{"formula": "TaPb2", "sg": "Fddd", "case": "cell parameters taken from TaSn2", "xc": "r2SCAN", "mean nearest-neighbour distance [Å]": 2.885, "average Pb-site bond length (15 nearest neighbors) [Å]": 3.373}
{"formula": "YRu3AlSn", "sg": "P6/mmm", "xc": "PBEsol", "volume per atom [Å3/atom]": 17.8}
{"formula": "Pt2Fe5Pd3", "sg": "P2/m", "xc": "TM", "net spin moment [μB per atom]": 1.64}
{"formula": "SbCl5", "sg": "P63/mmc", "case": "at a pressure of 1.5 GPa", "measured": "SbCl5 (P63/mmc) at ambient pressure: volume = 32.43 Å³/atom (diffraction)", "xc": "HSE06+D3", "volume per atom [Å3/atom]": 28.9}
{"formula": "Sr2Pt6Sn", "sg": "C2/m", "xc": "SOGGA11", "E_f [eV atom⁻¹]": -0.56}
{"formula": "half-Heusler MgPtSn", "xc": "r2SCAN+rVV10", "D(E) averaged from about 0.2 eV below to about 0.2 eV above EF [states/eV per atom]": 0.408, "avg. Fermi velocity vF [10⁵ m/s]": 10.11}
{"formula": "C6Br6", "sg": "P21/c", "case": "under biaxial strain of -1.5% in the (100) plane", "xc": "HSE06+D3", "computed VBM–CBM gap [eV]": 3.58}
{"formula": "AgAu3Al4O8", "sg": "R-3m", "xc": "r2SCAN", "stiffness matrix element C13 [GPa]": 90.28, "stiffness matrix element C33 [GPa]": 515.9, "stiffness matrix element C44 [GPa]": 32.44, "Poisson's ratio νH in the Hill approximation": 0.321, "longitudinal sound velocity vl (polycrystalline) [km s⁻¹]": 5.768, "transverse acoustic velocity vT in polycrystalline form [km s⁻¹]": 2.962}